WC gives Sc2InN3 (C2/m, #12) (remark: doubtful: it includes the strain energy of another functional's geometry) a ΔHf of -1.56 eV atom⁻¹. hybrid DFT (HSE06) predicts that TaTi2C2N (P3m1, #156) (remark: doubtful: it includes the strain energy of another functional's geometry) has a ΔHf of -1.16 eV atom⁻¹. DFT-PBEsol gives MgCu2SiSe4 (I-42m, #121) a ΔHf of -0.52 eV atom⁻¹. MACE-MPA-0 (machine-learned potential) gives AlCdInO4 (R3m, #160) a ΔHf of -2.03 eV atom⁻¹. r2SCAN+D3(BJ) predicts that Rb2ZnSe2 (Ibam, #72) has a ΔHf of -1.23 eV atom⁻¹. DFT (r2SCAN) predicts that Fe2CoPt2Ni (P4mm, #99) has a ΔHf of -0.18 eV atom⁻¹. MACE-MPA-0 (machine-learned potential) gives La6N4SeS (C2/m) a ΔHf of -1.63 eV atom⁻¹. PBEsol+D3 gives ordered Mg0.5Zn0.5Se (I-42d, #122) a ΔHf of -0.90 eV atom⁻¹. DFT-PBEsol gives SrCaPb2TeSe2S (Pm, #6) a ΔHf of -1.22 eV atom⁻¹. PBEsol+D3 gives Sr4SbBiO (I4mm, #107) a ΔHf of -1.75 eV atom⁻¹. TM gives BaCu2P2 (I4/mmm, #139) (remark: doubtful: it includes the strain energy of another functional's geometry) a ΔHf of -0.56 eV atom⁻¹. PET-MAD-S 1.6 (machine-learned potential) gives Li2CdSn (F-43m, #216) a ΔHf of -0.37 eV atom⁻¹. PET-OMat-S (machine-learned potential) gives ZrAl2Mn3 (P4/mmm, #123) (remark: doubtful: it relaxed to a cell whose proportions differ from the given one's by over 8%) a ΔHf of -0.19 eV atom⁻¹. MS0 predicts that Sc4As3Te (Cmmm, #65) (remark: doubtful: it includes the strain energy of another functional's geometry) has a ΔHf of -1.42 eV atom⁻¹. hybrid DFT (HSE06) predicts that Ga2AlB2Sb5 (Cm, #8) has a ΔHf of 0.09 eV atom⁻¹. When CaO (Fm-3m) is measured, the formation enthalpy is -635.09 kJ/mol, or -3.2911 eV/atom. DFT (r2SCAN) predicts that CaO (Pm-3m) has a ΔHf of -2.74 eV atom⁻¹. hybrid DFT (HSE06) gives NbNiAl2 (Pmmn, #59) (remark: doubtful: it includes the strain energy of another functional's geometry) a ΔHf of -0.40 eV atom⁻¹. DFT (r2SCAN) gives SrMgAg2Si2 (P-3m1, #164) a ΔHf of -0.22 eV atom⁻¹. hybrid DFT (HSE06) predicts that Cd3AlB8 (P6/mmm, #191) has a ΔHf of 0.36 eV atom⁻¹. In the lab, CdAl2O4 (Fd-3m) shows a formation enthalpy of -1917 kJ/mol (298 K, Kubaschewski's thermochemical tables). r2SCAN+D3(BJ) predicts that spinel CdAl2O4 (Fd-3m) has a ΔHf of -2.73 eV atom⁻¹. vdW-DF2 predicts that ScLaNi4 (F-43m, #216) has a ΔHf of -0.41 eV atom⁻¹. MACE-MPA-0 (machine-learned potential) gives PdCuO2 (C2/m, #12) a ΔHf of -0.55 eV atom⁻¹. SevenNet-0 (machine-learned potential) predicts that PtZnAg2 (P-6m2, #187) has a ΔHf of 0.00 eV atom⁻¹. PBEsol+D3(BJ) gives CsLiS (P-6m2, #187) a ΔHf of -1.43 eV atom⁻¹. DFT-PBEsol predicts that Hg2SiGeP4 (I-4) has a ΔHf of -0.06 eV atom⁻¹. DFT-PBEsol gives MoP4 (molybdenum tetraphosphide) (C2/c, #15) a ΔHf of -0.42 eV atom⁻¹. MS0 gives Rh3Al (Pm-3m, #221) a ΔHf of -0.53 eV atom⁻¹. DFT (r2SCAN) predicts that Sr2SiGeN4 (I-4, #82) has a ΔHf of -1.02 eV atom⁻¹. hybrid DFT (HSE06) gives CsAgCdO2 (C2/m, #12) a ΔHf of -0.76 eV atom⁻¹. PET-OMAD-S+D3(BJ) (machine-learned potential) gives Cu2HgCl2Br2 (C2, #5) a ΔHf of -0.49 eV atom⁻¹. DFT (r2SCAN) gives ordered AlP0.6As0.4 (R3m, #160) a ΔHf of -0.69 eV atom⁻¹. SCAN predicts that Hf2NSe (P63/mmc) (remark: doubtful: it includes the strain energy of another functional's geometry) has a ΔHf of -1.47 eV atom⁻¹.